Computed values

With optPBE-vdW, we obtain for RuCo3 in P-6m2 a calculated bandgap energy of 0.0 eV.

With DFT-HSE06, we obtain for lanthanum ferrite in R-3c (remark: doubtful) a calculated bandgap energy of 1.1 eV.

With DFT-r2SCAN, we obtain for Ag3PSe4 in Pmn2_1 a calculated bandgap energy of 0.8 eV.

Calculations on a (001)-oriented slab of RhPt3In (thickness ≈ 8 Å, indexed as {110} in the underlying tetragonal cell, Cd substituted for the outermost In) with DFT-PBEsol yield a calculated bandgap energy of 0.0 eV.

Calculations on RbCdIrCl6 in P312 with DFT-HSE06 yield a calculated bandgap energy of 3.8 eV.

Calculations on Y2Ni3B6 in Cmmm with DFT (LDA) yield a calculated bandgap energy of 0.0 eV.

With r2SCAN+D4+SOC, we obtain for Sb2SeTe2 in P-1 a calculated bandgap energy of 0.0 eV. Experiment gives Sb2SeTe2 (alloy, R-3m) a band gap of 0.24 eV (300 K, infrared transmission).

With DFT-HSE06, we obtain for a (001) slab of dibarium trisilicate in P2_1/c (thickness t = 13.9 Å) a calculated bandgap energy of 2.5 eV.

With BEEF-vdW, we obtain for a (110) film of Fe4IrAl5 (about 8 Å thick) a calculated bandgap energy of 0.0 eV.

Calculations on MnPt2Al in P4/mmm with DFT-HSE06 (remark: not the ground state) yield a calculated bandgap energy of 0.0 eV.

With DFT-HSE06, we obtain for Pt2Pd3Cu in P4/mmm a calculated bandgap energy of 0.0 eV.

With HSE12s, we obtain for a (11-20) slab of Ag3Cu2Al3 in R3m (thickness t = 5.7 Å) a calculated bandgap energy of 0.0 eV.